compound  symmetry  case  measured  theory  remark  result
orthorhombic sodium tantalum oxide  Pnma, orthorhombic  +2% [001] uniaxial strain, lateral dimensions fixed  -  PET-OMat-S (machine-learned potential)  -  energy relative to the unstrained cell 3.343 meV/atom; uniaxial stress, positive in tension 4.571 GPa
Sn3CaSe2S2  P4/mmm, tetragonal  biaxial ε∥ = +2%, (001) plane  -  PET-OMAD-S (machine-learned potential)  -  volume 25.7 Å³/atom
Co2NBr  P-4m2  -  -  PET-MAD-S 1.6 (machine-learned potential)  -  volume 13.9 Å³/atom
TaAuLiCl6  R3, rhombohedral  at 1.5 GPa  -  rev-vdW-DF2  -  change in volume -6.036 %
hexagonal zinc(II) selenide  -  -  band gap 2.8 eV (wurtzite, 300 K, direct)  HSE03  -  calculated band gap 2.35 eV
MnFeCo3Pd3  Pmmm  -  -  PET-OMat-S (machine-learned potential)  -  volume 13.1 Å³/atom
MoCrN2  P-3m1, trigonal  uniaxial strain ε = +2.25% along [1-100]  -  PBEsol  -  volume 9.0 Å³/atom
NiPdTi2Si4  Pm, monoclinic  -  -  PBEsol  -  energy of formation -0.52 eV/atom
NbMo2S3Se3  P3m1  +0.75% biaxial strain in the (0001) plane  -  PBE+rVV10L  -  calculated band gap 0.00 eV
rutile titania  -  -  volume 10.41 Å³/atom (diffraction)  SevenNet-l3i5+D3(BJ) (machine-learned potential)  -  volume 10.5 Å³/atom
K9TiFe2F18  P-3m1  -  -  PBE+U  -  volume 19.3 Å³/atom
PbSnSTe  Pmm2  -  -  r2SCAN  -  volume 31.2 Å³/atom
NiAu4  Im-3m  -  -  PBEsol  -  density 15.28 g/cm³; mean distance to the nearest neighbour 2.463 Å; lattice constant a 5.688 Å; mean distance from the Au site to its 2 nearest neighbours 2.463 Å
ZnCd2S2Se  Imm2, orthorhombic  -  -  HSE06@PBE  -  calculated band gap 2.08 eV
B20 ruthenium monosilicide  -  -  band gap 0.31 eV (activated resistivity)  HSE06  doubtful: the step to a band edge, which was taken from another method's bands, may not hold here  calculated band gap 0.65 eV
tetragonal tungsten disilicide  I4/mmm, tetragonal  uniaxial strain ε = -1.2% along [110]  WSi2 (I4/mmm): highest zone-centre phonon 450 cm⁻¹ (film, Raman scattering)  PET-OMAD-S (machine-learned potential)  without LO-TO splitting  top optical phonon 424 cm-1
YNbO4 (yttrium niobate)  Cmmm, orthorhombic  -  YNbO4 (β-fergusonite, C2/c): density 5.57 g/cm³ (calculated from cell)  PBE  -  lattice constant a 6.931 Å; lattice constant b 7.163 Å; lattice constant c 3.237 Å; density 5.081 g/cm³; mean distance to the nearest neighbour 2.030 Å
Ir4WNb3Si4  Pm, monoclinic  -  -  MACE-MPA-0 (machine-learned potential)  -  energy of formation -0.75 eV/atom
Fe4CeP12  Im-3, cubic  same cell size and shape as CeOs4P12  unstrained Fe4CeP12 (filled skutterudite, Im-3): band gap 0.13 eV (single crystal, fit to activated behaviour)  r2SCAN  -  calculated band gap 0.39 eV
ordered PdGe0.5Si0.5  Pmc2_1, orthorhombic  biaxial ε∥ = +3%, (001) plane  -  PBEsol  -  density of states within about 0.2 eV of the Fermi level 0.286 states/eV per atom; energy relative to the unstrained cell 19.38 meV/atom; mean in-plane stress, positive in tension 6.511 GPa
WSiC2  R3m, rhombohedral  -  -  MACE-MPA-0 (machine-learned potential)  -  elastic constant C44 71.26 GPa; Poisson's ratio (Hill average) 0.287; longitudinal speed of sound in a polycrystal 5.854 km/s; transverse speed of sound in a polycrystal 3.199 km/s; elastic Debye temperature 470.6 K
SbVTe4  -  2D sheet, uniaxial ΔL/L0 = -1.5% along the in-plane direction orthogonal to a shortest lattice vector  -  PBEsol  -  work function 4.97 eV
BiRbO2  C2/c, monoclinic  -  -  r2SCAN  -  lowest optical phonon at the zone centre (negative if imaginary) 59.09 cm⁻¹
HfZrO4  P4/mmm  -  -  PBEsol  -  calculated band gap 3.33 eV